Simulation summary

PBE+D3(BJ)-ATM gives trigonal ordered AlP0.5As0.5 (P3m1) a calculated bandgap of 1.6 eV.
PBE0@PBE gives Na2Hf3Cl8 (R3m) (+1.5% biaxial strain in the (11-20) plane) a calculated minimum direct band gap of 1.724 eV.
DFT-r2SCAN gives monoclinic TaW3S2Se6 (Pm) (+1.5% [001] uniaxial strain) an electronic DOS in a window of about ±0.4 eV centered on the Fermi energy of 0.236 states/eV per atom.
PET-MAD-S 1.6 (machine-learned potential) predicts that K2NiF4-type Rb2MgF4 (I4/mmm) has an enthalpy of formation of -3.4 eV per atom.
LAK gives Zr2V3W4Mo (Cmm2) an electronic DOS in a window of about ±0.2 eV centered on the Fermi energy of 0.927 states/eV per atom.
DFT-PBEsol predicts that alpha-Ti has an electronic DOS in a window of about ±0.2 eV centered on the Fermi energy of 1.072 states/eV per atom, a mean Fermi speed of 2.737 10⁵ m/s, a direction-averaged ω_p of 3.921 eV, an in-plane Drude plasma frequency of 3.890 eV, an ω_p ∥ c of 3.983 eV and a mean ρ_0 × λ over crystal directions of 11.44 10⁻¹⁶ Ω m². Experimentally, it has a plasma energy of 2.52 eV (Drude fit by eye to infrared optical constants).
DFT (LDA) gives cubic Sr2InTaO6 (Fm-3m) an atomic volume of 13 A^3/atom. Measurements on it find a volume of 13.84 Å³/atom (diffraction).
DFT-r2SCAN gives hexagonal Y2ScAlO6 (P-6m2) (+0.5% isotropic strain within the (0001) plane) a lowest zone-center optical phonon frequency (negative if imaginary) of 105.7 cm^-1.
PBEsol0 predicts that InAlP2 (P-4m2) (remark: doubtful: the step to a band edge, which was taken from another method's bands, may not hold here) has a calculated minimum direct band gap of 3.175 eV. As measured, Al0.5In0.5P (alloy, F-43m) has a smallest direct gap of 2.69 eV (film, 5 K).
vdW-DF-cx predicts that trigonal WZrSeTe3 (P3m1) has an electronic DOS in a window of about ±0.2 eV centered on the Fermi energy of 0.319 states/eV per atom.
DFT (LDA) predicts that Cu3Au-type VPt3 (at the lattice parameters of VZn3) has an electronic DOS in a window of about ±0.2 eV centered on the Fermi energy of 1.030 states/eV per atom, a mean Fermi speed of 2.787 10⁵ m/s, a spin polarization near the Fermi level of 73.28 % and a largest atomic spin magnetic moment of 1.390 Bohr magnetons. Experiment gives unstrained VPt3 (phase not stated) an ordered moment of 1 μB (for V, 1.7 K, atomically ordered).
r2SCAN+D3(BJ) gives TeSe3 (P4/mmm) (+1.6% uniaxial strain along [001], other dimensions held) (remark: doubtful) a mean Fermi speed of 12.39 10⁵ m/s and a strain energy of 1.741 meV/atom.